{"formula": "Pd6AlBBi", "sg": "P-6", "case": "-2.4% uniaxial strain along [0001]", "xc": "DFT (PBEsol)", "DOS near E_F (about ±0.2 eV) [states/eV per atom]": 0.317, "strain energy [meV per atom]": 3.408, "uniaxial stress σ (positive in tension) [GPa]": -3.181}
{"formula": "Sn₂AgAuLi₂", "sg": "P-6m2", "xc": "RPBE+D3", "DOS near E_F (about ±0.2 eV) [states/eV per atom]": 0.284}
{"formula": "Ga₂Sr", "sg": "P6/mmm", "case": "-4.5% uniaxial strain along [1-100], other dimensions held", "xc": "r2SCAN meta-GGA", "DOS near E_F (about ±0.2 eV) [states/eV per atom]": 0.371, "mean carrier speed at the Fermi energy [10⁵ m/s]": 6.286, "uniaxial stress σ (positive in tension) [GPa]": -6.778}
{"formula": "rock salt HfN", "xc": "DFT (PBE)", "DOS near E_F (about ±0.2 eV) [states/eV per atom]": 0.301, "mean carrier speed at the Fermi energy [10⁵ m/s]": 10.88}
{"formula": "PdMn₂SSe₂", "sg": "P3m1", "case": "on the lattice of Mn2NiSSe2", "xc": "DFT-LDA", "DOS near E_F (about ±0.2 eV) [states/eV per atom]": 0.662, "electron spin polarization in an energy window around E_F [%]": -11.53, "highest spin moment of any atom [μ_B]": 3.518}
{"formula": "GeSe2", "sg": "P-3m1", "xc": "DFT-LDA", "DOS near E_F (about ±0.2 eV) [states/eV per atom]": 0.344, "mean carrier speed at the Fermi energy [10⁵ m/s]": 3.431}
{"formula": "Nb4AlN5", "sg": "R-3m", "xc": "AM05", "DOS near E_F (about ±0.2 eV) [states/eV per atom]": 0.383}
{"formula": "Sn₈AuNi", "sg": "C222", "case": "+4.5% uniaxial strain along [001], other dimensions held", "xc": "DFT (PBE)", "DOS near E_F (about ±0.2 eV) [states/eV per atom]": 0.441, "uniaxial stress σ (positive in tension) [GPa]": 3.722}
{"formula": "ZrTe₂", "sg": "P-3m1", "xc": "optB88-vdW", "DOS near E_F (about ±0.2 eV) [states/eV per atom]": 0.303, "mean carrier speed at the Fermi energy [10⁵ m/s]": 4.284}
{"formula": "NiAs-type FeO", "case": "+4.5% uniaxial strain along [11-20]", "xc": "DFT-LDA", "DOS near E_F (about ±0.2 eV) [states/eV per atom]": 0.888, "mean carrier speed at the Fermi energy [10⁵ m/s]": 1.863, "highest spin moment of any atom [μ_B]": 3.214, "expt.": "FeO (Fm-3m): ordered moment = 4.03 μB (for Fe, for the composition Fe₀.₉₉O, at 8 K, by neutron diffraction, on a powder)"}
{"formula": "SnAuIn₃", "sg": "Cm", "xc": "DFT (PBE)", "DOS near E_F (about ±0.2 eV) [states/eV per atom]": 0.465}
{"formula": "Fe2NiCu", "sg": "Cm", "xc": "DFT (PBE)", "DOS near E_F (about ±0.2 eV) [states/eV per atom]": 0.771, "mean carrier speed at the Fermi energy [10⁵ m/s]": 3.217, "electron spin polarization in an energy window around E_F [%]": -34.22, "highest spin moment of any atom [μ_B]": 2.403}
{"formula": "CSi₇", "sg": "P-43m", "xc": "DFT (PBE)", "remark": "doubtful", "DOS near E_F (about ±0.2 eV) [states/eV per atom]": 0.048}
{"formula": "Ta₂AsP", "sg": "Imm2", "case": "-2% biaxial strain in the (001) plane", "xc": "DFT (PBEsol)", "DOS near E_F (about ±0.2 eV) [states/eV per atom]": 0.133, "strain energy [meV per atom]": 15.80, "direction-averaged in-plane stress σ_ip (positive for tension) [GPa]": -7.768}
{"formula": "rhombohedral FeLaO₃", "case": "no spin", "xc": "DFT-LDA", "DOS near E_F (about ±0.2 eV) [states/eV per atom]": 1.218}
{"formula": "WTi", "sg": "Cmmm", "case": "+3% uniaxial strain along [010]", "xc": "DFT (PBE)", "DOS near E_F (about ±0.2 eV) [states/eV per atom]": 1.365, "mean carrier speed at the Fermi energy [10⁵ m/s]": 3.998, "uniaxial stress σ (positive in tension) [GPa]": 5.735}
{"formula": "WN", "sg": "P6₃mc", "xc": "DFT (PBEsol)", "DOS near E_F (about ±0.2 eV) [states/eV per atom]": 0.668}
{"formula": "Cr₃ZrN₄", "sg": "R-3m", "xc": "DFT (PBE)", "remark": "doubtful", "DOS near E_F (about ±0.2 eV) [states/eV per atom]": 0.457, "electron spin polarization in an energy window around E_F [%]": 35.81, "highest spin moment of any atom [μ_B]": 2.679}
{"formula": "Pb₈ZnPd", "sg": "C222", "case": "+2.4% biaxial strain in the (010) plane, other dimensions held", "xc": "DFT (PBEsol)", "remark": "doubtful: the k-mesh, or the interpolation on it, may be too coarse", "DOS near E_F (about ±0.2 eV) [states/eV per atom]": 0.530}
{"formula": "rock salt InSb", "sg": "Fm-3m", "xc": "DFT (PBEsol)", "DOS near E_F (about ±0.2 eV) [states/eV per atom]": 0.620, "mean carrier speed at the Fermi energy [10⁵ m/s]": 10.11}
{"formula": "InH₂F", "sg": "P4/mmm", "xc": "rSCAN", "DOS near E_F (about ±0.2 eV) [states/eV per atom]": 0.059}
{"formula": "SiSn", "sg": "Cm", "case": "-0.75% biaxial strain in the (001) plane", "xc": "DFT (PBEsol)", "DOS near E_F (about ±0.2 eV) [states/eV per atom]": 0.081, "strain energy [meV per atom]": 1.103, "direction-averaged in-plane stress σ_ip (positive for tension) [GPa]": -0.862}
{"formula": "Zn₂MnLa", "sg": "P4/mmm", "case": "-2% uniaxial strain along [100]", "xc": "DFT (PBE)", "DOS near E_F (about ±0.2 eV) [states/eV per atom]": 0.770, "electron spin polarization in an energy window around E_F [%]": -9.01, "highest spin moment of any atom [μ_B]": 3.336}
{"formula": "NbBiTe₅", "sg": "Pm", "case": "on the lattice of TaNbTe5", "xc": "DFT (PBE)", "DOS near E_F (about ±0.2 eV) [states/eV per atom]": 0.728}